rhombohedral Zr3Si3N8 in R3
functional: PET-OMAD-S (machine-learned potential)
formation energy per atom: -1.2 eV atom⁻¹

YHf2Zr in Pmm2
functional: PBEsol
B0: 85 GPa

Ni in Fm-3m
functional: optB86b-vdW
V/N: 11 Å3/atom
lab value: volume 10.94 Å³/atom (diffraction)

monoclinic Sc3InGa2N6 in Cm, (001) plane strained biaxially by +1.5%
functional: PBEsol
remark: doubtful
hole effective mass mh* harmonically averaged over directions: 0.955 mₑ